DFT results

compound  symmetry  system  functional  remark  result  experimental value
gallium vanadate (GaVO4)  Cmmm, orthorhombic  -  CHGNet 0.3.0 (machine-learned potential)  -  average volume per atom 10.3 Å3/atom  -
Ga2TeSe  P-6m2, hexagonal  -  LDA  -  average volume per atom 26.2 Å3/atom  -
Ge2N2O  Cmc2_1, orthorhombic  +2% uniaxial strain parallel to [010]  PBEsol  -  average volume per atom 14.2 Å3/atom  unstrained Ge2N2O (Cmc21): volume = 13.68 Å³/atom (diffraction)
lead indium niobate (Pb2InNbO6)  Pmm2, orthorhombic  -  r2SCAN+rVV10  -  theoretical VBM–CBM gap 2.68 eV  -
W3Mo3Co7 intermetallic  R3m, rhombohedral  +3% uniaxial strain parallel to [0001]  EAM (force field)  -  E(ε) − E(0) 8.186 meV/atom; uniaxial stress σ (positive in tension) 6.308 GPa  -
W2S3Se  Pmc21  -  PBE+rVV10L  doubtful: it includes the strain energy of another functional's geometry  E_form -0.80 eV/atom  -
lanthanum diantimonide (LaSb2)  Cmce, orthorhombic  -  PBE+D3(BJ)  -  theoretical VBM–CBM gap 0.00 eV  band gap = 0 eV (a metal, no gap)
LaBiFe2O6  R3  +1.6% biaxial strain in the (0001) plane  PET-OMat-S (machine-learned potential)  -  average volume per atom 13.0 Å3/atom  -
TiNbMo2 intermetallic  Imm2, orthorhombic  under biaxial strain of +1.6% in the (001) plane  PBEsol  -  average volume per atom 16.1 Å3/atom  -
indium gallium phosphide InGaP2  Pmn2_1, orthorhombic  Pm ordering, 50% unlike pairs  GFN1-xTB (tight binding)  -  energy relative to the P3m1 ordering -10.08 meV/atom  -
GaLuO3  R3c  -  PBEsol  -  VRH shear modulus G 68.79 GPa; polycrystalline Young's modulus (Hill) 179.8 GPa; C11 309.1 GPa; C12 164.5 GPa; C13 90.73 GPa  -
La8MnGa3 intermetallic  P6_3mc, hexagonal  -  PBE  -  highest spin moment of any atom 0.000 μB  -
MnFe2 intermetallic  P-3m1, trigonal  under biaxial strain of -1.5% in the (0001) plane  PBE  -  near-Fermi-level density of states (DOS, window half-width ≈ 0.2 eV) 1.533 states/eV per atom; average Fermi velocity 3.105 10⁵ m/s; E(ε) − E(0) 8.993 meV/atom; mean biaxial stress (tension positive) -10.67 GPa  -
indium iron oxide InFeO3  R32, rhombohedral  +3% [0001] uniaxial strain, lateral dimensions fixed  PBE  -  highest spin moment of any atom 3.828 μB; E(ε) − E(0) 6.627 meV/atom; uniaxial stress σ (positive in tension) 6.353 GPa  -
mercury zinc telluride HgZnTe2  P3m1, trigonal  -  SevenNet-l3i5 (machine-learned potential)  -  lowest q = 0 optical phonon frequency ν_opt (minus sign if imaginary) 27.33 cm-1  -
GaSe  -  sheet, on the lattice of GaTe  PBEsol  -  effective mass of electrons 0.13 mₑ  -
lithium bismuth vanadium oxide LiBiV2O7  C2, monoclinic  +1.6% [001] uniaxial strain, lateral dimensions fixed  PBEsol  doubtful  effective mass of electrons 1.96 mₑ  -
NbTiGe2Si2  C2, monoclinic  -  PBEsol  -  E_form -0.55 eV/atom  -
wurtzite SiGe  -  (11-20) biaxial strain, ε_∥ = +2.4%, ε_⊥ = 0  PBEsol  -  average nearest-neighbor distance ⟨d_NN⟩ 2.430 angstrom; minimum first-shell distance around Ge 2.430 angstrom; longest Ge bond length in the first coordination shell 2.469 angstrom  -
Pd3Ir intermetallic  Pm-3m, cubic  -  r2SCAN  -  bulk modulus 232 GPa  -
Ca2NH  P-3m1  -3% uniaxial strain along [0001]  PET-OMat-S+D3(BJ) (machine-learned potential)  -  E(ε) − E(0) 4.996 meV/atom; uniaxial stress σ (positive in tension) -3.495 GPa  -
boron nitride (BN)  Fmm2, orthorhombic  -2.4% uniaxial strain parallel to [100]  LDA  -  theoretical E_g (direct) 4.471 eV  BN (hexagonal (h-BN), P63/mmc): smallest direct gap = 6.4 eV (film, 300 K, photocurrent spectroscopy)
rock-salt calcium selenide  Fm-3m, cubic  -  PBEsol  -  average volume per atom 25.4 Å3/atom  -
1T-hafnium diselenide  -  sheared by +4.5% between the [11-20] and [0001] axes  r2SCAN+rVV10  -  E(ε) − E(0) 1.758 meV/atom; shearing stress 0.487 GPa  -